Calculated properties

When trigonal ordered Cd0.5Hg0.25Zn0.25Te in P3m1 (P3m1 chemical order, 10% hetero-pairs) is calculated with Stillinger-Weber (force field), the V/N is 32 Å³/atom. When cubic AlOs2Ta in Fm-3m is calculated with LDA, the V/N is 15 Å³/atom. We ran GGA-PBE on orthorhombic ordered CuIn0.5Ga0.5O2 in Pmma (+1.5% uniaxial strain parallel to [001]) and found that its V/N is 13 Å³/atom. We ran PW91 on rhombohedral AuNiSeTe in R3m (12 GPa) and found that its V/N is 18 Å³/atom. When monoclinic Ge2SnTe3 in Cm is calculated with GGA-PBE, the V/N is 30 Å³/atom. We ran PET-OMat-S+D3(BJ) (machine-learned potential) on hexagonal ordered In0.5Ga0.5Se in P-6m2 and found that its V/N is 27 Å³/atom. When α-calcium is calculated with RPBE, the V/N is 44 Å³/atom. In the lab, it shows a volume of 43.93 Å³/atom (298 K, diffraction). We ran LDA on trigonal ordered Sb2Se0.75Te0.25 in P3m1 and found that its V/N is 28 Å³/atom. We ran MACE-MPA-0 (machine-learned potential) on orthorhombic ordered Ba0.5Ca0.5ZrO3 in Imm2 and found that its V/N is 14 Å³/atom. We ran PBE+D3(BJ) on monoclinic ordered In0.5Ga1.5O3 in Cm and found that its V/N is 12 Å³/atom. When monoclinic O8SiTi3 in C2/m ((001)-plane biaxial strain: +2%) is calculated with GGA-PBEsol, the V/N is 10 Å³/atom. We ran r2SCAN+D3(BJ)-ATM on hexagonal AlBNP in P-6m2 and found that its V/N is 15 Å³/atom. When trigonal Cd2HgS2Se in P3m1 is calculated with LDA, the V/N is 25 Å³/atom. When Si2CGe in Pmm2 is calculated with GGA-PBEsol, the V/N is 15 Å³/atom. When tetragonal ordered Ge0.1Si0.9 in I-4 ((001)-plane biaxial strain: -1.6%) is calculated with MACE-MPA-0 (machine-learned potential), the V/N is 20 Å³/atom. We ran PET-OMat-S (machine-learned potential) on orthorhombic Mn3TaZn4 in Cmmm and found that its V/N is 14 Å³/atom. We ran AM05 on orthorhombic NbO4Si in Cmmm and found that its V/N is 10 Å³/atom. When hexagonal GaLaPb in P63/mmc is calculated with MACE-MPA-0 (machine-learned potential), the V/N is 29 Å³/atom. When half-Heusler lithium zinc phosphide is calculated with vdW-DF-C09, the V/N is 16 Å³/atom. Measurements on it find a volume of 16.08 Å³/atom (diffraction). When In2TeS in Fdd2 is calculated with GGA-PBE, the V/N is 31 Å³/atom. We ran CHGNet 0.3.0 (machine-learned potential) on VW2CN2 in P3m1 (at 2 GPa) (remark: doubtful: it relaxed to a cell whose proportions differ from the given one's by over 8%) and found that its V/N is 12 Å³/atom. We ran GGA-PBE on rhombohedral N5Nb3Ti2 in R-3m ((11-20)-plane biaxial strain: +1%) and found that its V/N is 10 Å³/atom. We ran Stillinger-Weber (force field) on monoclinic ordered CdS0.5Se0.5 in Cm and found that its V/N is 26 Å³/atom. We ran GGA-PBEsol on CuZn3O4 in Cm and found that its V/N is 12 Å³/atom.